Simulation summary

rosiaite-type CaSb2O6 by QSGW with the vertex → band gap by QSGW with the vertex 6.32 eV, least direct gap by QSGW with the vertex 6.63 eV; vs lab value: band gap = 3.6 eV (layered structure)
rhombohedral Al4C3 (R-3m) by QSGW with the vertex → band gap by QSGW with the vertex 2.64 eV, least direct gap by QSGW with the vertex 3.35 eV; vs lab value: band gap = 2.0 eV (approximate value)
SnWO4 (P2_13) by QSGW with the vertex → band gap by QSGW with the vertex 6.21 eV, least direct gap by QSGW with the vertex 6.21 eV; vs lab value: band gap = 2.7 eV (β, approximate), optical gap = 2.91 eV (β, powder, microcubes)
LaGa3O6 (C2/c) by QSGW with the vertex → band gap by QSGW with the vertex 6.42 eV, least direct gap by QSGW with the vertex 6.55 eV
Zn2SeS (P-4m2) by QSGW with the vertex → band gap by QSGW with the vertex 3.34 eV, least direct gap by QSGW with the vertex 3.34 eV
CaSnN2 (R-3m) by QSGW with the vertex → band gap by QSGW with the vertex 3.16 eV, least direct gap by QSGW with the vertex 3.21 eV; vs lab value: band gap = 2.3 eV (UV-vis diffuse reflectance)